Formula; Space group; System; Method; Remark; Néel temperature by the fit to orders in HSE06 [K]; measured
orthorhombic CrF3 (chromium trifluoride); Imma, #74; transition: Néel; HSE06 fit to orders, Monte Carlo; -; 62; CrF3 (VF3 type, R-3c): Néel temperature 69.8 K (canted antiferromagnet)
α-iron sesquioxide; -; -; HSE06 fit to orders, Monte Carlo; classical, and 1070 K with the quantum factor; 764; Néel temperature 948 K (α, weak ferromagnetism)
orthorhombic magnesium molybdenum oxide (MgMoO3); Pnma, #62; transition: Néel; HSE06 fit to orders, Monte Carlo; -; 194; -
monoclinic CoF4 (cobalt(IV) fluoride); P21/c, #14; -; HSE06 fit to orders, Monte Carlo; classical, and 12 K with the quantum factor; 7; -
rhombohedral Cs2Na2Tc2O11P2; R32, #155; transition: Néel; HSE06 fit to orders, Monte Carlo; -; 499; -
Cu2GeO4; C2/m; transition: Néel; HSE06 fit to orders, Monte Carlo; -; 134; Cu2GeO4 (spinel, I41/amd): Néel temperature 33 K
Rb2SrMn4P4; I4/mmm; transition: Néel; HSE06 fit to orders, Monte Carlo; -; 566; -
Fe2O(O2)2; I422; transition: Néel; HSE06 fit to orders, Monte Carlo; -; 545; -
monoclinic VB2O4; C2/c, #15; transition: Néel; HSE06 fit to orders, Monte Carlo; -; 153; -
orthorhombic AgF2 (silver difluoride); Cmce, #64; -; HSE06 fit to orders, Monte Carlo; classical, and 282 K with the quantum factor; 94; AgF2 (Pbca): Néel temperature 163 K (from the magnetic susceptibility, on traces in a powder of AgCoF₅)
rhombohedral DyFeO3 (dysprosium ferrite); R3c, #161; transition: Néel; HSE06 fit to orders, Monte Carlo; -; 528; DyFeO3 (Pnma): Néel temperature 645 K (Fe sublattice ordering)
orthorhombic Ba2Fe3O8; I222, #23; transition: Néel; HSE06 fit to orders, Monte Carlo; -; 707; -
monoclinic indium vanadium oxide (InV3O8); C2, #5; transition: Néel; HSE06 fit to orders, Monte Carlo; -; 8; -
tetragonal zinc osmium oxide (ZnOs2O6); P42/mnm, #136; couplings: orders-hse06, transition: Néel, kelvin: 300; HSE06 fit to orders, Monte Carlo; classical, and 1330 K with the quantum factor; 798; -
tetragonal Ta2FeMnSr2Ba2O12; P-4m2, #115; transition: Néel; HSE06 fit to orders, Monte Carlo; -; 165; -
LiMnO2; I41/a; transition: Néel; HSE06 fit to orders, Monte Carlo; -; 84; LiMnO2 (Pmmn): Néel temperature 261.5 K (by neutron diffraction, on a powder)
monoclinic W2O5 (ditungsten pentoxide); C2/c, #15; transition: Néel; HSE06 fit to orders, Monte Carlo; -; 228; -
tetragonal FeO2 (iron dioxide); P42/mnm, #136; transition: Néel; HSE06 fit to orders, Monte Carlo; -; 308; -
tetragonal iron osmium oxide (FeOsO4); I41md, #109; couplings: orders-hse06, transition: Néel, kelvin: 300; HSE06 fit to orders, Monte Carlo; classical, and 1050 K with the quantum factor; 679; -
rock-salt cobalt monoxide; Fm-3m, #225; transition: Néel; HSE06 fit to orders, Monte Carlo; -; 276; Néel temperature 292 K (MgO type)
monoclinic CrSi2O5; C2/m, #12; transition: Néel; HSE06 fit to orders, Monte Carlo; -; 123; -